DFT results

DFT-PBE gives HgZnSSe (R3m, no. 160) (+2% biaxial strain in the (0001) plane) (remark: without LO-TO splitting) a highest zone-center phonon of 250 cm⁻¹.
DFT-PBEsol gives ordered Al₀.₂₅In₀.₇₅As (P-43m, no. 215) (remark: without LO-TO splitting) a highest zone-center phonon of 328 cm⁻¹.
DFT-PBE gives InN (F-43m) (remark: without LO-TO splitting) a highest zone-center phonon of 432 cm⁻¹. In the lab, InN (F-43m) shows a highest zone-centre phonon of 457 cm⁻¹ (film, Raman scattering).
SevenNet-l3i5 (machine-learned potential) gives Zr₂TaNb₂N₅ (Imm2, no. 44) (remark: without LO-TO splitting) a highest zone-center phonon of 522 cm⁻¹.
PET-OMAD-S (machine-learned potential) predicts that stage-1 LiC₆ (-1.5% biaxial strain in the (0001) plane) (remark: without LO-TO splitting) has a highest zone-center phonon of 1491 cm⁻¹. In the lab, unstrained LiC6 (P6/mmm) shows a highest zone-centre phonon of 1595 cm⁻¹ (Raman).
GFN1-xTB (tight binding) gives ordered GaAs₀.₈₇₅P₀.₁₂₅ (P3m1, no. 156) (-2.4% biaxial strain in the (0001) plane, other dimensions held) (remark: without LO-TO splitting) a highest zone-center phonon of 337 cm⁻¹.
DFT-PBEsol predicts that cubic gallium antimonide (+3% biaxial strain in the (001) plane) (remark: without LO-TO splitting) has a highest zone-center phonon of 212 cm⁻¹. Experiment gives unstrained GaSb (zinc blende, F-43m) a highest zone-centre phonon of 225.6 cm⁻¹ (Raman scattering).
Tersoff (force field) gives ordered Ge₀.₇₅Si₀.₂₅ (C2/m, no. 12) (-2% biaxial strain in the (001) plane) (remark: without LO-TO splitting) a highest zone-center phonon of 519 cm⁻¹.
rigid-ion Morse (force field) gives Ba₂SrSn₃O₉ (Cmmm, no. 65) (remark: without LO-TO splitting) a highest zone-center phonon of 758 cm⁻¹.
MACE-MPA-0 (machine-learned potential) predicts that RhNiAl₂ (P4/mmm, no. 123) (remark: without LO-TO splitting) has a highest zone-center phonon of 367 cm⁻¹.
DFT-r2SCAN gives 6H-silicon carbide (P6₃mc, no. 186) (remark: without LO-TO splitting) a highest zone-center phonon of 955 cm⁻¹. In the lab, SiC (3-layer polytype, F-43m) shows a highest zone-centre phonon of 795 cm⁻¹ (Raman).
PBE+D3(BJ) gives zinc blende indium phosphide (F-43m, no. 216) (+2.4% shear strain between [110] and [001]) (remark: without LO-TO splitting) a highest zone-center phonon of 301 cm⁻¹. Experimentally, InP (F-43m) has a highest zone-centre phonon of 304 cm⁻¹ (at room temperature, by Raman scattering, on a single crystal).